Computed values

Within DFT (r2SCAN), CrPt4PdP (space group P4/mmm, No. 123) is found to have a net magnetization of 0.49 μB/atom.

SrCaIr2O6 (space group C2/m) was studied in DFT (r2SCAN), where its B0 equals 174 GPa.

Within PBEsol+D3(BJ), GaAl3P2As2 (space group C2, No. 5) is found to have a calculated E_gap of 1.14 eV.

SnPtO4 (space group Cmmm) was studied in HSEsol, where its volume per atom equals 11.1 Å³/atom.

Within DFT (PBEsol), LaMnAl6 (space group P4/mmm, No. 123) is found to have a density of 3.891 g cm⁻³, an average nearest-neighbour interatomic distance of 2.607 Å, a unit-cell parameter a of 4.216 Å, a lattice constant c of 8.541 Å and an average of the 16 shortest interatomic distances from the La site of 3.397 Å.

Within r²SCAN+D3(BJ), WReS2Te2 (space group Cm) (at 6 GPa) is found to have a largest Te–ligand distance in the first coordination shell of 2.742 Å and a relative volume change of -9.086 %.

Within MS-B86bl, Mg2Sc6O (space group Fm-3m, No. 225) (under 4.5 GPa) is found to have a DOS near EF (about ±0.2 eV) of 0.950 states/eV per atom.

ScPd3B (space group Pm-3m, No. 221) (lattice fixed to that of LaPd3B) was studied in DFT (r2SCAN), where its B0 equals 84 GPa.

When TiOBr (Pmmn) is measured, the band gap is 1.65 eV (bulk). Within hybrid DFT (HSE06), TiOBr (space group Pmmn) is found to have a calculated E_gap of 0.00 eV.

WCrNi6 (space group Pmm2, No. 25) was studied in DFT (PBEsol), where its formation enthalpy equals -0.08 eV/atom.

H5NCl2 (space group Imm2) was studied in RPA@r²SCAN (remark: doubtful: it includes the strain energy of another functional's geometry), where its formation enthalpy equals -0.57 eV/atom.

UTi2 (space group Fd-3m, No. 227) was studied in DFT (r2SCAN), where its θD from the mean sound velocity equals 224.3 K.

Experimentally, unstrained CaGa4O7 (C2/c) has a volume of 13.36 Å³/atom (diffraction). Within PET-OMAD-S+D3(BJ) (machine-learned potential), CaGa4O7 (space group C2/c, No. 15) (+1% [010] uniaxial strain) is found to have a volume per atom of 13.3 Å³/atom.

Within DFT (PBEsol), Pd3InSn2 (space group P6/mmm, No. 191) is found to have a formation enthalpy of -0.52 eV/atom.

LiAgCu4Ga2S8 (space group Amm2, No. 38) (under 10 GPa) was studied in DFT (r2SCAN), where its DOS near EF (about ±0.4 eV) equals 0.559 states/eV per atom.

NaAgTlPO4 (space group I-4, No. 82) was studied in r²SCAN+D3(BJ), where its calculated E_gap equals 2.92 eV.

BaCo6As2 (space group P4/mmm, No. 123) (biaxially strained by +2.4% in the (001) plane, cell otherwise fixed) was studied in DFT (PBEsol) (remark: doubtful), where its strain energy per atom equals 9.942 meV/atom.

BaPdP2 (space group Cmcm, No. 63) was studied in DFT (r2SCAN), where its formation enthalpy equals -0.88 eV/atom.

Ba2La2O5 (space group P21/c, No. 14) was studied in evGW0@r²SCAN, where its calculated E_gap equals 5.86 eV.

Experiment gives NbS2 (phase not stated) a band gap of 0 eV (a metal, no gap). Within HISS, NbS2 (space group P42/mnm, No. 136) is found to have a calculated E_gap of 0.00 eV.

Measurements on unstrained Si3N4 (Fd-3m) find a band gap of 4.85 eV (powder, soft X-ray emission and absorption). Within TM, spinel Si3N4 (ε_biax = +3% in the (111) plane) is found to have a calculated Eg (direct) of 2.676 eV.

HfZrMoS6 (space group P-31c, No. 163) was studied in r²SCAN+D3(BJ), where its lattice constant c equals 11.60 Å.

Within hybrid DFT (HSE06), ordered InP0.2Sb0.8 (space group Cmmm, No. 65) is found to have a calculated E_gap of 0.00 eV.

γ-Nb4N3 (+2.25% [001]/[100] shear strain) was studied in CHGNet 0.3.0 (machine-learned potential), where its strain energy per atom equals 0.264 meV/atom and its σ_shear equals 0.475 GPa.

Re2MoTe6 (space group C2/m, No. 12) (under 8 GPa) was studied in r²SCAN+rVV10, where its largest Mo–ligand distance in the first coordination shell equals 3.327 Å and its relative volume change equals -12.48 %.

Within MACE-MPA-0 (machine-learned potential), MoGa (space group Pm-3m, No. 221) is found to have a volume per atom of 15.3 Å³/atom.

B7P2AsSb4 (space group R3m, No. 160) was studied in DFT (PBEsol), where its volume per atom equals 15.5 Å³/atom.

C2P2O6Te2 (space group C2/c, No. 15) (under 6 GPa) was studied in DFT (r2SCAN), where its mh* (harmonic average over directions) equals 0.429 m_0.

Within r²SCAN+rVV10, Cs2NiCl5 (space group P4/mmm, No. 123) (remark: doubtful) is found to have a conduction-band effective mass of 2.62 m_0.

In experiments on In (I4/mmm), the volume is 26.02 Å³/atom (diffraction). Within SCAN, In (space group Im-3m, No. 229) is found to have a volume per atom of 26.5 Å³/atom.

Pb6SiSe8 (space group F-43m, No. 216) was studied in DFT (r2SCAN), where its conduction-band effective mass equals 0.40 m_0.

Within DFT (r2SCAN), Lu2ZnNi2 (space group Immm, No. 71) (-4.5% [100] uniaxial strain) is found to have a largest Lu–ligand distance in the first coordination shell of 3.417 Å and a mean transverse normal strain of 1.920 %.